Calculated properties

We ran revPBE on MoS₄Zr (P2/m) and found that its calculated band-gap energy is 0.00 eV.

We ran PBE+D3(BJ) on BiTe (P-3m1) (-1.5% biaxial strain in the (0001) plane) and found that its energy difference ΔE with respect to the unstrained lattice is 3.286 meV/atom and its ⟨σ_∥⟩ (tension positive) is -1.006 GPa.

We ran DFT (r2SCAN) on C15 HfV2 (Fd-3m) and found that its mean atomic volume is 16.1 Å3/atom. Experimentally, it has a volume of 16.54 Å³/atom (diffraction).

When CuLiO₂ (C2/m) (P = 10 GPa) is calculated with DFT (PBEsol), the mean atomic volume is 8.4 Å3/atom.

We ran DFT (LDA) on a two-dimensional structure of GeSb₂Se₄ (+1.6% in-plane biaxial strain) and found that its calculated band-gap energy is 0.00 eV.

When MoIrO6 (P4/mmm) (at 10 GPa) is calculated with DFT (PBE), the mean atomic volume is 13.1 Å3/atom.

We ran PBE+D3(BJ) on ordered WS₀.₇₅Se₁.₂₅ (Cm) (ordered Cm structure with 45% unlike-atom pairs) and found that its enthalpy of formation is -0.70 eV/atom.

When O₄TiV (P2₁/c) ((001) in-plane biaxial strain of +1.5%) is calculated with DFT (LDA) (remark: doubtful), the DOS near E_F (about ±0.4 eV) is 0.461 states/eV per atom and the spin polarization near E_F is 58.61 %.

When rock-salt zirconium(III) nitride is calculated with LAK, the mean atomic volume is 12.4 Å3/atom. As measured, ZrN (Fm-3m) has a volume of 11.99 Å³/atom (diffraction).

When InO₄ScZn (R3m) is calculated with DFT (PBEsol), the bulk modulus is 156 GPa.

We ran DFT (PBE) on HfO₆SnSr₂ (I4/m) and found that its enthalpy of formation is -2.82 eV/atom.

We ran GFN1-xTB (tight binding) on Co2Ni3Si10 (I4/mmm) (-2.25% biaxial strain in the (001) plane) and found that its energy difference ΔE with respect to the unstrained lattice is 3.453 meV/atom and its ⟨σ_∥⟩ (tension positive) is -0.967 GPa.

When demicheleite-(Br) (BiSBr) (Pnma) (-4.5% biaxial strain in the (100) plane, other dimensions held) is calculated with PBE+D3(BJ) (remark: without LO-TO splitting), the maximum zone-center phonon frequency (no LO-TO splitting) is 303 cm-1. Experimentally, unstrained BiSBr (Pnma) has a highest zone-centre phonon of 286.7 cm⁻¹ (Raman spectroscopy).

We ran MS2 on Ti2P3I3 (Pm) and found that its calculated band-gap energy is 0.00 eV.

We ran DFT (PBEsol) on Pb2GeSn (P3m1) (remark: doubtful: it includes the strain energy of another functional's geometry) and found that its enthalpy of formation is 0.26 eV/atom.

When Co₂Cr₂K₃O₈ (Pmmn) is calculated with PBE+U, the mean atomic volume is 12.5 Å3/atom.

We ran DFT (PBE) on Cr2PAs (P-6m2) and found that its net magnetization is 1.10 μB/atom.

When ordered Hf₀.₅Ti₀.₅Ge (Cmmm) is calculated with vdW-DF-C09, the mean atomic volume is 17.2 Å3/atom.

We ran MACE-MPA-0 (machine-learned potential) on AlCa₂NbO₆ (P4/mmm) and found that its VRH shear modulus G is 92.66 GPa, its Hill Young's modulus E_H is 237.3 GPa, its elastic constant C11 is 358.5 GPa, its elastic constant C12 is 100.2 GPa, its elastic constant C13 is 103.6 GPa and its elastic constant C33 is 294.4 GPa.

When ordered NaBr₀.₇₅Cl₀.₂₅ (Pm3̄m) is calculated with LDA (VWN), the calculated direct band gap is 4.046 eV.

We ran PBE+D3(BJ) on ClPSi (P1) (-0.8% uniaxial strain parallel to [001]) (remark: doubtful: it relaxed to a cell whose proportions differ from the given one's by over 8%) and found that its CBM effective mass is 0.85 m₀.

We ran PET-MAD-S 1.6 (machine-learned potential) on AsGa₄P₂Sb (Cm) and found that its VRH shear modulus G is 40.63 GPa, its Hill Young's modulus E_H is 100.8 GPa, its polycrystalline Poisson's ratio ν (Hill average) is 0.241, its theoretical Vickers hardness (H_v, empirical model) is 6.135 GPa, its longitudinal acoustic velocity (polycrystalline average) is 4.943 km s⁻¹ and its aggregate shear-wave velocity V_S is 2.887 km s⁻¹.

We ran PET-MAD-S 1.6 (machine-learned potential) on HgInPt (R3m) (remark: doubtful) and found that its mean atomic volume is 22.3 Å3/atom.

We ran DFT (PBE) on ordered InP₀.₅As₀.₅ (P4̄m2) (remark: doubtful) and found that its elastic constant C44 is 33.79 GPa, its polycrystalline Poisson's ratio ν (Hill average) is 0.297, its theoretical Vickers hardness (H_v, empirical model) is 3.803 GPa, its longitudinal acoustic velocity (polycrystalline average) is 4.190 km s⁻¹, its aggregate shear-wave velocity V_S is 2.250 km s⁻¹ and its Debye temperature from elastic constants is 246.3 K.